Calculated properties

InBPSb (R3m), at 6 GPa
functional: PBE+D3(BJ)
remark: without LO-TO splitting
highest optical phonon frequency at Γ: 729 cm-1

InAl2P3 (Pmm2, #25), -3.6% biaxial strain parallel to (010), zero out-of-plane strain
functional: DFT (PBE)
remark: doubtful
ε∞ (isotropic average): 8.822
orientationally averaged refractive index in the long-wavelength limit: 2.970

CoCu3Al5 (P2/m)
functional: r2SCAN meta-GGA
calculated Eg: 0.00 eV

ScZn5 (P6/mmm, #191)
functional: MACE-MPA-0 (machine-learned potential)
lowest zone-centre optic mode frequency (negative when imaginary): 32.48 cm-1

TiPtSi (Pnma), +1.6% biaxial strain in the (001) plane, other dimensions held
functional: PET-OMAD-S (machine-learned potential)
E_strain: 9.317 meV per atom
mean in-plane stress (negative in compression): 6.159 GPa

EuZnSi (Immm, #71), (100) in-plane biaxial strain of -0.8%
functional: DFT (PBEsol)
first-shell Eu bond distance (max.): 3.150 Å

CdZnPF (P-6m2, #187)
functional: PET-MAD-S 1.6 (machine-learned potential)
formation enthalpy: -1.06 eV per atom

B1 magnesium oxide, -2.4% uniaxial deformation along [111]
functional: PBE+D3(BJ)
ε∞ (isotropic average): 3.139
orientationally averaged refractive index in the long-wavelength limit: 1.772
birefringence (ne − no): -0.011
experimental value: unstrained MgO (Fm-3m): electronic permittivity = 2.95 (table mostly at 300 K), refractive index = 1.74 (at 589 nm)

ordered Sn0.25Ge0.5Si0.25O2 (Cmmm, #65)
functional: HSE06@PBE
calculated Eg: 3.69 eV

fcc molybdenum
functional: rSCAN
calculated Eg: 0.00 eV
experimental value: Mo (Im-3m): band gap = 0 eV (a metal, no gap)

ordered In0.75Ga0.25Se0.75S0.25 (P3m1, #156)
functional: SevenNet-l3i5+D3(BJ) (machine-learned potential)
incompressibility: 29 GPa

iron(II) bromide (FeBr2), freestanding sheet
functional: optB88-vdW
magnetic moment per atom: 1.33 Bohr magnetons per atom

LiVP3O10H (C2, #5)
functional: HSEsol
maximum local spin moment: 1.530 μ_B

vacancy-ordered double perovskite Rb2SeBr6 (Fm-3m)
functional: DFT-LDA
volume: 29.9 Å^3/atom

In3GaAs2P2 (P-4m2)
functional: MACE-MPA-0+D3(BJ) (machine-learned potential)
polycrystalline shear modulus in the Voigt-Reuss-Hill approximation: 26.10 GPa
Young's modulus (Voigt–Reuss–Hill average): 69.20 GPa
elastic constant C11: 106.3 GPa
elastic constant C12: 31.91 GPa
elastic constant C13: 56.26 GPa
elastic constant C33: 96.02 GPa

hexagonal close-packed nickel
functional: DFT (PBEsol)
magnetic moment per atom: 0.65 Bohr magnetons per atom
experimental value: Ni (Fm-3m): saturation moment per atom = 0.605 μB

La2FeTiS6 (Fm-3m, #225), under an applied pressure of 6 GPa
functional: DFT (PBEsol)
unit-cell edge length a: 8.929 Å
theoretical density: 5.354 g cm⁻³
mean NN distance: 2.377 Å
smallest first-neighbour distance of lanthanum: 3.158 Å
first-shell La bond distance (max.): 3.158 Å
relative volume change: -4.933 %

ordered Mo0.75W0.25S2 (Imm2, #44), (010) in-plane biaxial strain of +2%
functional: PET-OMat-S+D3(BJ) (machine-learned potential)
E_strain: 11.40 meV per atom
mean in-plane stress (negative in compression): 5.047 GPa

fluorite-type lutetium dihydride (Fm-3m, #225), (111) in-plane biaxial strain of -0.5%
functional: r2SCAN meta-GGA
electronic DOS in a window of about ±0.2 eV centered on the Fermi energy: 0.181 states/eV per atom
mean carrier speed at the Fermi energy: 7.692 10⁵ m/s
E_strain: 0.633 meV per atom
mean in-plane stress (negative in compression): -1.240 GPa

zeta′-Au5Sn
functional: DFT-LDA
volume: 17.4 Å^3/atom
experimental value: volume = 17.88 Å³/atom (diffraction)

ordered Y2Al0.5Ga0.5N3 (Cm, #8)
functional: SevenNet-l3i5 (machine-learned potential)
remark: without LO-TO splitting
highest optical phonon frequency at Γ: 691 cm-1

AlGaS2Te (Imm2, #44)
functional: DFT (PBEsol)
volume: 25.2 Å^3/atom

ordered Mg0.25Cd0.5Zn0.25S (P3m1, #156), P3m1 ordering, 10% unlike pairs
functional: rSCAN
remark: doubtful: it includes the strain energy of another functional's geometry
energy measured from that of the P3m1 ordering with an unlike-pair fraction of 40%: 0.713 meV per atom

TaRuN2 (P-6m2, #187)
functional: SCAN
volume: 10.5 Å^3/atom